Simulation summary

TPSS run on NiO (nickel(II) oxide) in Fm-3m, (001) in-plane biaxial strain of -0.75% (remark: not the ground state) finished: density of states N(E) averaged over approximately E_F ± 0.2 eV = 0.287 states/eV per atom, mean Fermi velocity ⟨v_F⟩ = 2.563 10⁵ m/s, spin polarisation of the electronic states near the Fermi level = 18.01 %, maximum local spin moment = 1.593 μB [observed: unstrained NiO (rock salt, Fm-3m): ordered moment = 1.8 μB (for Ni, approximate)]
PBE run on LuCoIn4 in P2/m finished: E_f = -0.1 eV atom⁻¹
rev-vdW-DF2 run on Ge4SSe3 in Pm finished: electron effective mass = 0.23 m_e
PBE run on InGaAsSb in Cm, (010)-plane biaxial strain: +3%, cell clamped out of plane finished: average nearest-neighbor distance ⟨d_NN⟩ = 2.666 Å, shortest Sb nearest-neighbour distance = 2.707 Å, maximum distance from Sb to its first-shell neighbors = 2.940 Å
SevenNet-0 (machine-learned potential) run on NaLiPb2Cl6 in P4/mmm, at 3 GPa finished: V/N = 32 A^3/atom
MS2 run on Mn3Ge in Pm-3m, on the lattice of Ni3Ge finished: total magnetic moment per atom = 1.3 μ_B/atom [observed: unstrained Mn3Ge (D0_22, I4/mmm): saturation moment per atom = 0.23 μB (298 K, composition Mn3.4Ge)]
PBEsol run on corundum-type titanium sesquioxide in R-3c, uniaxial strain ∥ [0001]: +1.5%, transverse dimensions constant (remark: doubtful) finished: density of states N(E) averaged over approximately E_F ± 0.2 eV = 0.443 states/eV per atom
PBE run on InTe (indium monotelluride), isolated sheet, in the InSe lattice finished: valence band maximum below the vacuum level = 5.0 eV
PBE+D3(BJ) run on InGaS2 in R3m finished: V/N = 24 A^3/atom
r2SCAN+D3(BJ) run on W2Mo2S7Se in Pm finished: E_f = -1.0 eV atom⁻¹
optB88-vdW run on layered lithium niobite finished: hole conductivity effective mass (directional harmonic mean) = 0.659 m_e
PBE run on orthorhombic nickel monosilicide in Pnma (remark: without LO-TO splitting) finished: highest phonon wavenumber at q = 0 (without LO–TO splitting) = 398 cm-1 [observed: NiSi (Pnma): highest zone-centre phonon = 398 cm⁻¹ (film, Raman scattering at room temperature)]
HSE06 run on TiMoSe4, isolated sheet finished: calculated bandgap = 0.0 eV
GFN1-xTB (tight binding) run on Al4SbAs2P in P-42m finished: c44 = 33.47 GPa, Voigt-Reuss-Hill Poisson ratio ν_VRH = 0.354, H_V (empirical estimate) = 3.433 GPa, longitudinal wave velocity of the polycrystalline aggregate = 5.140 km/s, v_t (polycrystal) = 2.443 km/s, elastic Debye temperature θ_D = 290.4 K
MACE-MPA-0 (machine-learned potential) run on KTiHf2O6 in C2/m finished: E_f = -3.1 eV atom⁻¹
PBE+D3(BJ) run on Ge2CO2 in I-4m2, (001) in-plane biaxial strain of +0.5% finished: energy relative to the unstrained structure = 0.482 meV atom⁻¹, mean in-plane stress (negative in compression) = 1.329 GPa